First-principles data

GW (G0W0 from PBE) run on Ga3AlAs4 [P3m1, trigonal], +2.4% uniaxial strain parallel to [0001] finished: computed direct band gap = 1.238 eV [observed: Ga0.75Al0.25As (alloy, F-43m): band gap 1.81 eV (film, 300 K, direct, reflectivity)]
GW (G0W0 from PBE) run on 2H-SnS2 finished: computed E_gap = 2.07 eV [observed: band gap 2.22 eV (single crystal, n-type, grown by chlorine vapor transport)]
DFT (PBEsol) run on NbMoAl10 [R-3, rhombohedral] finished: unit-cell edge length a = 4.961 angstrom, lattice constant c = 26.29 angstrom, mass per unit volume = 4.077 g/cm^3, mean nearest-neighbour (NN) spacing = 2.709 angstrom
AM05 run on cubic SrTiO3 [Pm-3m], -1.5% uniaxial strain along [001] (remark: without LO-TO splitting) finished: highest-frequency Γ mode without LO–TO splitting = 560 cm^-1 [observed: unstrained SrTiO3 (cubic perovskite, Pm-3m): highest zone-centre phonon 546.1 cm⁻¹ (single crystal, 300 K, FTIR reflectivity)]
DFT (PBEsol) run on LuInGa2O6 [R3, rhombohedral] (remark: doubtful) finished: directionally averaged hole effective mass (harmonic mean) = 2.683 m₀
DFT (PBEsol) run on LuGe2 [Cmmm, orthorhombic], biaxially strained by +2% in the (100) plane finished: computed E_gap = 0.00 eV [observed: unstrained LuGe2 (ZrSi2 type, Cmcm): band gap 0 eV (a metal, no gap)]
DFT (PBE) run on 4H-SiC, initial space group P63mc, form 1 (remark: without LO-TO splitting) finished: highest-frequency Γ mode without LO–TO splitting = 894 cm^-1 [observed: SiC (3-layer polytype, F-43m): highest zone-centre phonon 795 cm⁻¹ (Raman)]
HSEsol run on rutile (TiO2) finished: computed E_gap = 3.28 eV [observed: band gap 3.0 eV (rutile, direct)]
r²SCAN+D3(BJ)-ATM run on Ga2AlPAs2 [P3m1] finished: directionally averaged hole effective mass (harmonic mean) = 0.206 m₀, polycrystalline shear modulus in the Voigt-Reuss-Hill approximation = 49.79 GPa, isotropic Young's modulus in the Voigt–Reuss–Hill (VRH) scheme = 123.8 GPa, stiffness matrix element C11 = 155.6 GPa, stiffness matrix element C12 = 47.42 GPa
DFT (PBEsol) run on Ca2CuFeO4 [P4/mmm] finished: total magnetic moment per atom = 0.37 μB/atom
rev-vdW-DF2 run on WMoSe2Te2 [P-6m2, hexagonal], biaxially strained by +2.4% in the (0001) plane finished: unit-cell edge length a = 3.500 angstrom, lattice constant c = 13.39 angstrom, mass per unit volume = 8.099 g/cm^3, mean nearest-neighbour (NN) spacing = 2.659 angstrom, shortest W–X distance (X in the first shell) = 2.731 angstrom, longest W bond length in the first coordination shell = 2.731 angstrom
AM05 run on vacancy-ordered double perovskite Cs2SnCl6, (001) in-plane biaxial strain of +1.5%, no out-of-plane cell relaxation finished: computed E_gap = 2.85 eV [observed: unstrained Cs2SnCl6 (vacancy-ordered double perovskite, Fm-3m): band gap 3.9 eV]